Calculated properties

Compound	Symmetry	Case	expt.	Theory	Remark	Magnetic moment [μB per atom]
MnCd₃Te₄	P4̄3m	-	-	DFT-r2SCAN	not the ground state	0.62
CsKFeGeTe₄	I222	-	-	PBEsol+SOC	-	0.50
GdTeSe₂O	P4/nmm	sheared by +3.6% between the [100] and [001] axes	-	DFT-PBEsol	-	1.40
MnReIr10	C2/m	-	-	DFT (LDA)	-	0.17
1T-MnSe2	P-3m1	+2.25% biaxial strain in the (0001) plane	MnSe2 (P-3m1): saturation moment per atom 1.3 μB (monolayer, film, approximate, MBE-grown on GaSe-seeded GaAs)	r²SCAN+rVV10	-	1.02
CsCl-type CoSi	Pm-3m	-1.5% biaxial strain in the (001) plane	-	MVS	-	0.35
MgMn₂O₃	C2/m	-	-	DFT-PBEsol	-	0.00
CrMo₂Os₆Si₃	Immm	keeping the CrMo₂Fe₆Si₃ lattice	-	DFT-r2SCAN	doubtful: it relaxed to a cell whose proportions differ from the given one's by over 8%	0.17
TaWCo₄	Cmmm	keeping the TaWMo₄ lattice	-	AM05	-	0.30
Ge₂RuNbO₆	R3	-	-	DFT-HSE06	-	0.10
quaternary Heusler CrFeCoGa	-	-	saturation moment per atom 0.5175 μB (cubic quaternary Heusler, LiMgPdSn type, 8 K, magnetisation isotherm)	OFR2	doubtful: the cells may be in different spin or electronic states, so their differences needn't come from the stated change	1.73
Fe3PdO	Pm-3m	-	-	SCAN	-	1.72
Ba2CoO3	Immm	-	-	DFT-HSE06	-	0.17
Mn₃HgTe₄	P1	uniaxial ε_[010] = +3%, ε_⊥ = 0	-	DFT-PBEsol	-	0.00
ilmenite NiTiO3	R-3	-	saturation moment per atom 0.446 μB (in a saturating field, 1.5 K, pulsed-field magnetisation)	PBEsol+SOC	not the ground state	0.40
Ni₂Au	I4/mmm	-	-	DFT (LDA)	-	0.32
AlCoRhNi	Pmmm	-	-	WC	-	0.50
MnFeB2	Amm2	+4.5% biaxial strain in the (001) plane	unstrained MnFeB2 (alloy, Pnma): saturation moment per atom 0.6816 μB (magnetometry)	DFT-HSE06	-	1.35
B2 iron monoaluminide	-	-	-	mTASK	-	1.10
TiMoS₃Se	Cm	keeping the TiZrS₃Se lattice	-	DFT-HSE06	-	0.33
DyV₂O₆	P3̄1m	-	-	PBEsol+SOC	-	0.43
HfV₂O₄	Imma	-	-	DFT-PBEsol	-	0.00
L12 PtNi3	Pm-3m	-1% biaxial strain in the (110) plane	unstrained PtNi3 (Cu3Au type, Pm-3m): saturation moment per atom 0.415 μB (0 K, ordered state)	SCAN	-	0.73
ScNbMn2	P4/mmm	-	-	r²SCAN+SOC	-	1.18
PdNO₂F₆	Cmmm	pressure: 1.5 GPa	-	SCAN+rVV10	-	0.10
Re3S3Se2Te	P3m1	-	-	r²SCAN+D3(BJ)	-	0.17
trimanganese silicide	Pm3̄m	-	-	r²SCAN+rVV10	-	1.80
AlB2-type MnB2	P6/mmm	+2.25% shear strain between [0001] and [11-20]	unstrained MnB2 (P6/mmm): saturation moment per atom 0.19 μB (per Mn atom, corrected for Mn3B4 impurity)	r²SCAN+rVV10	-	0.00
NbCo₂	Immm	-	-	DFT (LDA)	-	0.48
CoCuPt₈	Cmmm	-	-	DFT-PBEsol	-	0.30
VCo3Al2	P4/mmm	+2.4% uniaxial strain along [001]	-	TASK	-	0.38
L10 CoPt	-	-	net moment 1.2 μB/atom	DFT-r2SCAN	-	1.22